Calculated properties

PtPb4 [P4/nbm], 3 GPa
functional: PBE
volume: 27.3 Å³/atom
experiment: PtPb4 (P4/nbm) at ambient pressure: volume = 26.55 Å³/atom (diffraction)

SnCdO2 [P4mm]
functional: LDA
volume: 16.1 Å³/atom

ordered AlAs0.625Sb0.375 [Cm]
functional: vdW-DF-cx
volume: 25.7 Å³/atom

SnReS2Se2 [P3m1]
functional: PBE+D3(BJ)
volume: 20.8 Å³/atom

ordered SnS0.4Se0.4Te0.2 [Imm2]
functional: PBEsol
volume: 26.2 Å³/atom

CsCl-type ruthenium monosilicide, (001)-plane biaxial strain: +2%
functional: PBE
volume: 13.0 Å³/atom

spinel ferrous chromite, under uniaxial strain of +2% in the [110] direction
functional: PET-OMat-S (machine-learned potential)
volume: 11.2 Å³/atom
experiment: unstrained FeCr2O4 (Fd-3m): volume = 10.50 Å³/atom (diffraction)

Si2CGe [Pmm2]
functional: r2SCAN
volume: 15.5 Å³/atom